DFT results

formula; space group; theory; remark; formation energy from the elements [eV per atom]; measured
ordered Hf₀.₅Zr₀.₅Si₀.₅Ge₀.₅O₄; I4̄; LDA; doubtful: it includes the strain energy of another functional's geometry; -3.3; -
ordered Zr₀.₅Ti₀.₅N; P6̄m2; PW91; doubtful: it includes the strain energy of another functional's geometry; -1.6; -
BaSi; Cmcm; PBE; doubtful: it includes the strain energy of another functional's geometry; -0.4; formation enthalpy = -100 kJ/mol, or -0.519 eV per atom (give or take 0.03, by Knudsen effusion)
Sn2GeSiO8; Imm2; PBE; -; -1.8; -
In2GaSe2S; Cm; PBE+D3(BJ); -; -0.5; -
ZrCdN₂; R3̄m; PBE; doubtful: it includes the strain energy of another functional's geometry; -0.7; -
Ga₆AsP₂Sb₃; P31m; r2SCAN; doubtful: it includes the strain energy of another functional's geometry; -0.3; -
Bi₂SnZn; R3m; PET-OMat-S (machine-learned potential); -; 0.1; -